Computed values

PBE+D3(BJ) predicts that a sheet of W2S3Se (space group Cm) (1 layer) has a cleavage energy of 0.56 J/m².
PET-MAD-S 1.6 (machine-learned potential) predicts that ordered In0.2Ga0.4Al0.4As (space group R3m, no. 160) (remark: without LO-TO splitting) has a highest zone-center phonon frequency of 374 cm⁻¹.
PBE gives AgCuBr2 (space group R3m) (remark: without LO-TO splitting) a highest zone-center phonon frequency of 153 cm⁻¹.
LDA gives the (11-20) facet of ordered Mg0.5Hg0.5Te (space group R3m, no. 160) (9.2 Å film) a computed smallest direct gap of 1.347 eV.
PBE gives As substituting for C in CSi3 (space group R3m, no. 160) (1 in 7) (remark: doubtful: it includes the strain energy of another functional's geometry) a substitution energy of -0.61 eV.
HSE06@PBE predicts that the (001) facet of ZnSn2O5 (space group Cmcm, no. 63) (10.4 Å film) has an electron affinity of 5.80 eV.
PBEsol predicts that NaLiTiMoO6 (space group R3) has a volume of 10.8 Å³ per atom.
PBEsol gives the (010) surface of Pt3Ge (space group C2/m) (3.9 Å film) a mean distance to the nearest neighbour of 2.396 Å, a distance between the film's outermost nuclei of 3.158 Å and a shortest distance between two atoms of 2.331 Å.
r²SCAN+D3(BJ) predicts that an ultrathin sheet of ordered W0.5Mo0.5Se2 (space group C2/m, no. 12) (2 layers) has an ionization potential of 5.19 eV.
MACE-MPA-0 (machine-learned potential) predicts that neutral Ge on the Si site (site 2 of 3) in ordered Si0.75Ge0.25O2 (space group P1, no. 1) (24-atom cell, from the pure elements) has a formation energy of 3.62 eV.
r²SCAN+SOC predicts that Cs4Os8O23N (space group C2, no. 5) has a density of states within about 0.4 eV of the Fermi level of 0.502 states/eV per atom.
PBE predicts that wurtzite indium monophosphide has a computed smallest direct gap of 0.502 eV. Measurements on InP (P63mc) find a band gap of 1.42 eV (nanostructure, 300 K, photoluminescence).